Computed values

PET-OMat-S (machine-learned potential) predicts that tetragonal MnAu₂ (space group I4/mmm, #139) ((001) in-plane biaxial strain of +2.4%) has a strain energy of 6.749 meV per atom and an average in-plane normal stress (+ tensile, − compressive) of 2.717 GPa. LAK predicts that cubic HgTe (space group F4̄3m, #216) (remark: without LO-TO splitting) has a highest-frequency Γ mode without LO–TO splitting of 85 1/cm. In the lab, HgTe (zinc blende, F-43m) shows a highest zone-centre phonon of 116 cm⁻¹ (film, 1.5 K, resonant Raman scattering). DFT-PBEsol predicts that Ca2HfSnO6 (space group Fm-3m) has a cell volume per atom of 13.2 Å³/atom. DFT (LDA) gives cubic BiFeTe₃ (space group Pm3̄m, #221) (remark: doubtful) a net magnetic moment μ of 0.34 Bohr magnetons per atom. GW (G0W0 from PBE) gives trigonal BaAlGeH (space group P3m1, #156) a computed band gap of 1.00 eV. PBE+U gives Ca2Eu2In3Ge4 (space group C2/m) a maximum site-projected spin moment of 6.740 μB. rev-vdW-DF2 predicts that orthorhombic ordered PbZr₀.₅Ti₀.₅O₃ (space group Pmm2, #25) (under 5 GPa) has a computed direct band gap of 2.237 eV. AM05 gives hexagonal NbPbS₂ (space group P6₃/mmc, #194) an E_f of -0.97 eV per atom. DFT-PBEsol predicts that hexagonal Rb₄CuBiBr₃ (space group P6̄m2, #187) (remark: doubtful: it includes the strain energy of another functional's geometry) has an E_f of -1.00 eV per atom. rSCAN gives cubic SrTiO₃ (under 20 GPa) (remark: doubtful) a harmonic mean of the directional hole effective masses of 1.077 m₀. DFT-PBE predicts that TaVO5 (space group I4mm) (on the lattice of TaNbO5) has a mean nearest-neighbor separation of 1.879 angstrom and an average distance from the V site to its 5 nearest neighbors of 1.871 angstrom. optB88-vdW predicts that orthorhombic TiGe₂ (space group Immm, #71) has a cell volume per atom of 17.1 Å³/atom. As measured, TiGe2 (Fddd) has a volume of 15.97 Å³/atom (diffraction). optB88-vdW predicts that Zr3C2 (space group P63/mmc) has a computed band gap of 0.00 eV. DFT-r2SCAN gives orthorhombic CoNi₃Si₈ (space group Pmmm, #47) ((001) in-plane biaxial strain of -0.75%) a mean density of states in a window of roughly ±0.4 eV centred on EF of 0.150 states/eV per atom, a strain energy of 1.660 meV per atom and an average in-plane normal stress (+ tensile, − compressive) of -2.829 GPa. DFT-PBEsol gives double perovskite Ba₂CdWO₆ a cell volume per atom of 14.5 Å³/atom. PET-OMat-S (machine-learned potential) predicts that CoRhAl2 (space group P4/mmm) has a cell volume per atom of 12.7 Å³/atom. DFT-PBE gives tetragonal ordered GeZr₀.₅Hf₀.₅O₃ (space group P4/mmm, #123) (remark: doubtful) a harmonic mean of the directional hole effective masses of 1.666 m₀. DFT-PBE gives cubic ordered In₀.₂₅Ga₀.₇₅Sb (space group P4̄3m, #215) ((111) in-plane biaxial strain of -2.25%) an a of 6.245 angstrom, a ρ of 5.535 g/cc, a mean nearest-neighbor separation of 2.682 angstrom, a shortest bond length from In to its first coordination sphere of 2.786 angstrom, a distance from indium to the furthest atom in its first coordination sphere of 2.807 angstrom and a lattice strain Δd/d0 of the (111) planes of 1.203 %. PET-OMat-S (machine-learned potential) gives cubic CsPbCl₃ ((111) in-plane biaxial strain of -1.6%) a cell volume per atom of 37.3 Å³/atom. Measurements on unstrained CsPbCl3 (Pm-3m) find a volume of 35.22 Å³/atom (diffraction). DFT-PBEsol predicts that monoclinic Nb₂TiRe (space group P2/m, #10) ((001) in-plane biaxial strain of -2.4%) has a cell volume per atom of 15.9 Å³/atom. rVV10 gives orthorhombic Rb₂MnS₂ (space group Ibam, #72) a net magnetic moment μ of 1.00 Bohr magnetons per atom. PET-OMat-S (machine-learned potential) predicts that a two-dimensional (2D) nanosheet of CaCdCl₄ (uniaxial ΔL/L0 = -3% along the in-plane direction orthogonal to a shortest lattice vector) has a strain energy of 2.887 meV per atom and a σ2D (uniaxial, tensile positive) of -0.671 N/m. rVV10 gives trigonal Ni₂AsBr (space group P3m1, #156) (under 4 GPa) (remark: doubtful) a lattice constant c of 6.562 angstrom. DFT-HSE06 predicts that wurtzite InP (space group P63mc) has a computed band gap of 1.56 eV. As measured, InP (P63mc) has a band gap of 1.42 eV (nanostructure, 300 K, photoluminescence). TPSS predicts that delafossite CuAlO₂ (space group R3̄m, #166) (remark: doubtful: it includes the strain energy of another functional's geometry) has a ΔE relative to R3m of -456.9 meV per atom. Tersoff (force field) gives 33R-SiC (+0.5% [11̄00] uniaxial strain) a strain energy of 0.364 meV per atom and a uniaxial tensile stress (negative in compression) of 2.246 GPa. RPBE predicts that tetragonal Li₂PdBr₄ (space group P4/mmm, #123) (remark: doubtful) has a harmonic mean of the directional hole effective masses of 2.081 m₀. PBE+D3(BJ) predicts that demicheleite-(Cl) (BiSCl) (space group Pnma) (-1.5% biaxial strain in the (001) plane) has a strain energy of 1.406 meV per atom and an average in-plane normal stress (+ tensile, − compressive) of -0.568 GPa. DFT-PBEsol predicts that orthorhombic ordered Si₀.₅Ge₀.₅ (space group Imm2, #44) has a ρ of 3.932 g/cc, a mean nearest-neighbor separation of 2.391 angstrom, an a of 3.923 angstrom, a unit cell dimension b of 3.925 angstrom, a lattice constant c of 27.63 angstrom and an average distance from the Ge site to its 4 nearest neighbors of 2.407 angstrom. DFT-PBE gives β-cristobalite SiO₂ (space group Fd3̄m, #227) (under 4.5 GPa) a computed direct band gap of 5.487 eV. Measurements on SiO2 (P42/mnm) at ambient pressure find an optical gap of 8.75 eV (single crystal, 290 K, optical absorption threshold). MACE-MPA-0 (machine-learned potential) predicts that YAl3O6 (space group R3) (-2.4% uniaxial strain along [0001]) has a frequency of the lowest Γ-point optical mode (negative values denote imaginary frequencies) of 153.2 1/cm. MACE-MPA-0 (machine-learned potential) predicts that ScSr2NbO6 (space group P4/mmm) has an E_f of -3.18 eV per atom.